{"compound": "hafnon (HfSiO4)", "system": "-0.5% [001] uniaxial strain", "method": "MACE-MPA-0 (machine-learned potential)", "average volume per atom [Å³/atom]": 11, "experimental value": "unstrained HfSiO4 (I41/amd): volume 10.73 Å³/atom (diffraction)"}
{"compound": "rhombohedral Ba2 La1 O6 Ta1", "space_group": "R-3, no. 148", "method": "BEEF-vdW", "average volume per atom [Å³/atom]": 17}
{"compound": "hexagonal Al1 Pd2 Ti1", "space_group": "P63/mmc, no. 194", "method": "PET-OMAD-S (machine-learned potential)", "average volume per atom [Å³/atom]": 16}
{"compound": "trigonal Al2 Cu1 Ir1 Ni1", "space_group": "P3m1, no. 156", "system": "external pressure of 3 GPa", "method": "r2SCAN", "average volume per atom [Å³/atom]": 14}
{"compound": "monoclinic Lu2 S1 Se2", "space_group": "C2, no. 5", "method": "SevenNet-l3i5 (machine-learned potential)", "average volume per atom [Å³/atom]": 27}
{"compound": "orthorhombic Mo7 Ti1", "space_group": "Cmmm, no. 65", "system": "under biaxial strain of -1% in the (100) plane", "method": "PBEsol", "average volume per atom [Å³/atom]": 15}
{"compound": "rhombohedral La1 O3 Y1", "space_group": "R-3, no. 148", "system": "external pressure of 9 GPa", "method": "HSE06", "average volume per atom [Å³/atom]": 15}
{"compound": "tetragonal C1 Cr2 Pt1 W1", "space_group": "P4/mmm, no. 123", "method": "r2SCAN+rVV10", "average volume per atom [Å³/atom]": 13}
{"compound": "triclinic Cd1 S2 Se4 Zn5", "space_group": "P1, no. 1", "method": "Stillinger-Weber (force field)", "average volume per atom [Å³/atom]": 23}
{"compound": "hexagonal C2 Ga1 Mn4 Zn1", "space_group": "P-6m2, no. 187", "method": "PBEsol", "average volume per atom [Å³/atom]": 11}
{"compound": "tetragonal Hg1 Mn6 Te7", "space_group": "I-4m2, no. 119", "method": "PBEsol", "average volume per atom [Å³/atom]": 31}
{"compound": "orthorhombic S1 Se2 Te3 Zn6", "space_group": "Amm2, no. 38", "method": "PBEsol", "average volume per atom [Å³/atom]": 24}